Compound  Space group  System  measured  Method  Remark  Result
HgMg3N8Ti4  P1  -  -  PET-MAD-S 1.6 (machine-learned potential)  -  lowest q = 0 optical phonon frequency ν_opt (minus sign if imaginary) 76.64 cm-1
AgSe8V6  R-3  -  -  r2SCAN  -  bulk modulus B0 71 GPa
BaFeO6Sb  P312  -  -  PBEsol  -  directional harmonic mean hole mass ⟨1/mh*⟩⁻¹ 2.879 m₀; max. atomic spin moment ms 2.264 μB; median of the energy distribution of optical transitions 3.509 eV
Au5Cr3  Cmmm  2 GPa  -  HISS  not the ground state  density of electronic states g(E) within roughly 0.2 eV on either side of the Fermi level 0.245 states/eV per atom; spin polarization near the Fermi level -3.90 %; max. atomic spin moment ms 4.180 μB
ordered Sr0.25Ca0.75O  Pm-3m  -  -  rigid-ion Morse (force field)  -  volume per atom 14 Å³ per atom
C12H12S4  P21/c  0.5 GPa  C12H12S4 (P21/c) at ambient pressure: volume = 10.66 Å³/atom (296 K, diffraction)  r²SCAN+D3(BJ)  -  volume per atom 10 Å³ per atom
Ag2CaO4Sr  C2/m  -  -  HSE06  -  calculated density 5.790 g/cm³; average nearest-neighbour interatomic distance 2.147 Å; lattice constant a 9.850 Å; unit-cell edge length b 9.438 Å; cell length c 7.045 Å; conventional unit cell angle β 134.5 degrees
LaS6ScY2  C2/m  -  -  PBEsol  -  calculated density 4.111 g/cm³; average nearest-neighbour interatomic distance 2.653 Å; lattice constant a 12.06 Å; unit-cell edge length b 3.762 Å; cell length c 9.891 Å; conventional unit cell angle β 93.72 degrees
AgBiCa  P63mc  2 GPa  -  r²SCANh  -  calculated minimum direct band gap 0.459 eV
ordered Mg0.25Zn0.75Se  P-43m  -  -  HISS  without LO-TO splitting  highest Γ-point phonon frequency 304 cm-1
GePbV  P3112  -  -  PBEsol+SOC  -  magnetization M 0.1 μB/atom
Ti4CoNi3  Cm  Cm order with 50% unlike pairs  -  vdW-DF3-opt2  -  density of electronic states g(E) within roughly 0.4 eV on either side of the Fermi level 0.860 states/eV per atom
SrLaVO4  Cmcm  -  -  r2SCAN  -  calculated density 6.024 g/cm³; average nearest-neighbour interatomic distance 2.116 Å; lattice constant a 5.454 Å; unit-cell edge length b 12.62 Å; cell length c 5.471 Å
C7H10O5  P21  6 GPa  C7H10O5 (P21) at ambient pressure: volume = 8.64 Å³/atom (293 K, diffraction)  HSE06+D3(BJ)  -  volume per atom 7 Å³ per atom
FeAg2Cu3Sn6  P3m1  -  -  MVS  -  density of electronic states g(E) within roughly 0.4 eV on either side of the Fermi level 0.456 states/eV per atom; spin polarization near the Fermi level -27.74 %; max. atomic spin moment ms 2.809 μB
rock-salt titanium carbide  -  under uniaxial strain of -0.5% in the [110] direction  unstrained TiC (Fm-3m): volume = 10.13 Å³/atom (diffraction)  MEAM (force field)  -  volume per atom 11 Å³ per atom
La3LuO9Sc2  P3m1  (0001) in-plane biaxial strain of -1%  -  MS0  -  average electron effective mass 1.72 m₀
Co7K4O16  P21  -  -  vdW-DF2  -  volume per atom 13 Å³ per atom
Li3VSSe3  R3m  -  -  MS-B86bl  doubtful  directional harmonic mean hole mass ⟨1/mh*⟩⁻¹ 1.841 m₀
cubic potassium hexachlororhenate  -  -  ordered moment = 2.6 μB (for Re, 4.2 K)  HSE12  not the ground state  max. atomic spin moment ms 2.683 μB; median of the energy distribution of optical transitions 11.13 eV
AgMg4PdPt2  R-3m  -  -  r²SCAN+rVV10+SOC  -  density of electronic states g(E) within roughly 0.2 eV on either side of the Fermi level 0.320 states/eV per atom
TiCr2  Fd-3m  -  TiCr2 (P63/mmc): volume = 14.05 Å³/atom (diffraction)  PBEsol  -  volume per atom 13 Å³ per atom
Mo6PbSn  Pm-3  (001) in-plane biaxial strain of +1.5%  -  PET-OMAD-S (machine-learned potential)  -  E(ε) − E(0) 10.25 meV per atom; mean in-plane stress σ∥ (positive = tensile) 6.427 GPa
CrAsS4  C2/m  started as C2  -  r2SCAN  -  max. atomic spin moment ms 2.823 μB